Computed values

In the lab, Tl2O (R-3m) shows a volume of 22.51 Å³/atom (diffraction). According to vdW-DF-cx, Tl2O (P-3m1) has a V/N of 22.7 Å³/atom.
At the r²SCAN+D4 level, (PCl3)(P4O9) (R3, No. 146) shows a V/N of 19.5 Å³/atom.
According to revPBE+D3, C5H4OS2 (P2_1, No. 4) has a V/N of 12.2 Å³/atom.
As measured, KBiS2 (R-3m) has a volume of 27.18 Å³/atom (293 K, diffraction). According to PBE, KBiS2 (Fd-3m, No. 227) has a V/N of 27.6 Å³/atom.
Experimentally, UB2O6 (C2/c) has a volume of 12.85 Å³/atom (diffraction). According to r²SCAN+U, UB2O6 (C2/c, No. 15) has a V/N of 13.1 Å³/atom.
At the r²SCAN level, Ta5B3N (Cmcm) shows a V/N of 11.9 Å³/atom.
According to PBE, Sc2ZrNi4Si4 (Immm) has a V/N of 14.3 Å³/atom.
According to r²SCAN, PtO2 (R-3m, No. 166) has a V/N of 12.2 Å³/atom.
According to r²SCAN, Sr2C2S (C2/m) has a V/N of 22.7 Å³/atom.
According to r²SCAN, Pt3PbBiS2 (R-3m) has a V/N of 22.3 Å³/atom.
When RbClO4 (F-43m) is measured, the volume is 18.65 Å³/atom (diffraction). At the r²SCAN level, cubic RbClO4 (F-43m, No. 216) shows a V/N of 18.4 Å³/atom.
As measured, YbAu (Pm-3m) has a volume of 23.02 Å³/atom (diffraction). According to r²SCAN, YbAu (Cmcm) has a V/N of 24.0 Å³/atom.
According to r²SCAN+U, Mo2O3 (Fddd, No. 70) has a V/N of 12.9 Å³/atom.
According to r²SCAN, LaTaRu4Ge3 (I4mm) has a V/N of 16.9 Å³/atom.
According to PBE, Np3Os4Pt5 (R3m, No. 160) has a V/N of 18.1 Å³/atom.
As measured, SbF3 (Ama2) has a volume of 16.76 Å³/atom (diffraction). At the r²SCAN+D4 level, SbF3 (P4/mbm, No. 127) shows a V/N of 21.5 Å³/atom.